First-principles data

With HSE06+D3, we obtain for D024 ZrPd3 (P63/mmc) a length of lattice vector a of 5.543 Å and a lattice parameter c of 9.117 Å. As measured, it has a = 5.612, c = 9.235 Å.
With DFT (LDA), we obtain for K2CuGa3Se6 (C2/c) a length of lattice vector a of 10.839 Å, a length of lattice vector b of 10.855 Å, a lattice parameter c of 20.289 Å and an angle between the a and c axes of 97.74 degrees.
Calculations on half-Heusler lithium zinc phosphide with r2SCAN+D4 yield a length of lattice vector a of 5.683 Å. In the lab, it shows a = 5.78 Å (antifluorite type).
With revTPSS, we obtain for beta-pyrochlore KOs2O6 a length of lattice vector a of 10.159 Å. In experiments on it, a = 10.09 Å (beta-pyrochlore).
Calculations on NaBO2 (R-3c) with BLYP yield a length of lattice vector a of 12.019 Å and a lattice parameter c of 6.731 Å. In the lab, it shows a = 11.93, c = 6.46 Å.
Calculations on cubic perovskite cesium lead trichloride with DFT (LDA) yield a length of lattice vector a of 5.522 Å. In the lab, it shows a = 5.599 Å (cubic perovskite, above 47 C).
With revPBE, we obtain for normal spinel magnesium aluminum oxide a length of lattice vector a of 8.219 Å. Experimentally, it has a = 8.08 Å.
With revPBE, we obtain for FeB-type YPt (Pnma) a length of lattice vector a of 7.131 Å, a length of lattice vector b of 4.545 Å and a lattice parameter c of 5.619 Å.